{"formula": "Ti3Ir", "sg": "Immm", "observed": "Ti3Ir (Pm-3n): Debye temperature = 238 K (calorimetric, specific heat)", "xc": "DFT (PBEsol)", "longitudinal speed of sound in a polycrystal [km/s]": 5.552, "transverse speed of sound in a polycrystal [km/s]": 2.990, "elastic Debye temperature [K]": 401.4}
{"formula": "Fr2KScCl6", "sg": "Fm-3m", "xc": "PET-MAD-S 1.6 (machine-learned potential)", "longitudinal speed of sound in a polycrystal [km/s]": 2.934, "transverse speed of sound in a polycrystal [km/s]": 1.594, "elastic Debye temperature [K]": 165.4}
{"formula": "Fe5Hg", "sg": "Cmmm", "xc": "DFT (PBEsol)", "longitudinal speed of sound in a polycrystal [km/s]": 4.970, "transverse speed of sound in a polycrystal [km/s]": 2.502, "elastic Debye temperature [K]": 358.9}
{"formula": "CsCl-type AgLa", "sg": "Pm-3m", "observed": "Debye temperature = 125 K (cubic, calorimetric)", "xc": "PET-MAD-S 1.6 (machine-learned potential)", "longitudinal speed of sound in a polycrystal [km/s]": 2.885, "transverse speed of sound in a polycrystal [km/s]": 1.054, "elastic Debye temperature [K]": 118.2}
{"formula": "Ga6PAs5", "sg": "C2", "xc": "DFT (PBEsol)", "longitudinal speed of sound in a polycrystal [km/s]": 5.060, "transverse speed of sound in a polycrystal [km/s]": 2.953, "elastic Debye temperature [K]": 346.9}
{"formula": "LuFeNS", "sg": "P4/mmm", "xc": "DFT (PBEsol)", "remark": "not the ground state", "longitudinal speed of sound in a polycrystal [km/s]": 5.303, "transverse speed of sound in a polycrystal [km/s]": 3.035, "elastic Debye temperature [K]": 417.4}
{"formula": "L12 TiPd3", "xc": "MACE-MPA-0 (machine-learned potential)", "longitudinal speed of sound in a polycrystal [km/s]": 5.654, "transverse speed of sound in a polycrystal [km/s]": 3.092, "elastic Debye temperature [K]": 415.1}
{"formula": "As1 Ba1 K1", "sg": "F-43m", "case": "keeping the KBaSb lattice", "xc": "PET-MAD-S 1.6+D3(BJ) (machine-learned potential)", "longitudinal speed of sound in a polycrystal [km/s]": 2.853, "transverse speed of sound in a polycrystal [km/s]": 1.707, "elastic Debye temperature [K]": 157.5}
{"formula": "Mg1 O4 Sr3", "sg": "Pm-3m", "xc": "MACE-MPA-0 (machine-learned potential)", "longitudinal speed of sound in a polycrystal [km/s]": 6.287, "transverse speed of sound in a polycrystal [km/s]": 3.829, "elastic Debye temperature [K]": 498.8}
{"formula": "Ca1 Li1", "sg": "Pm-3m", "xc": "SevenNet-0 (machine-learned potential)", "longitudinal speed of sound in a polycrystal [km/s]": 4.318, "transverse speed of sound in a polycrystal [km/s]": 2.420, "elastic Debye temperature [K]": 254.4}
{"formula": "Cs3 H1 O4 S1", "sg": "P-43m", "case": "keeping the Cs3SO4F lattice", "xc": "SevenNet-l3i5 (machine-learned potential)", "longitudinal speed of sound in a polycrystal [km/s]": 3.204, "transverse speed of sound in a polycrystal [km/s]": 1.770, "elastic Debye temperature [K]": 203.1}
{"formula": "Ba2 Cd1 O6 Se1", "sg": "Fm-3m", "xc": "SevenNet-0 (machine-learned potential)", "longitudinal speed of sound in a polycrystal [km/s]": 5.163, "transverse speed of sound in a polycrystal [km/s]": 2.708, "elastic Debye temperature [K]": 371.8}
{"formula": "Al1 Ni1 Ru2", "sg": "Fm-3m", "xc": "PET-OMat-S (machine-learned potential)", "longitudinal speed of sound in a polycrystal [km/s]": 5.891, "transverse speed of sound in a polycrystal [km/s]": 3.000, "elastic Debye temperature [K]": 425.6}
{"formula": "ordered In0.25Al0.75Sb0.25As0.75", "sg": "Pmm2", "xc": "BEEF-vdW", "longitudinal speed of sound in a polycrystal [km/s]": 4.866, "transverse speed of sound in a polycrystal [km/s]": 2.786, "elastic Debye temperature [K]": 307.8}
{"formula": "Fe1 In5 Zr6", "sg": "Immm", "xc": "DFT (PBEsol)", "longitudinal speed of sound in a polycrystal [km/s]": 4.572, "transverse speed of sound in a polycrystal [km/s]": 2.403, "elastic Debye temperature [K]": 292.9}
{"formula": "F6 Ga1 Li1 Rb2", "sg": "Fm-3m", "case": "keeping the K2LiGaF6 lattice", "xc": "PET-MAD-S 1.6 (machine-learned potential)", "longitudinal speed of sound in a polycrystal [km/s]": 5.059, "transverse speed of sound in a polycrystal [km/s]": 2.692, "elastic Debye temperature [K]": 386.3}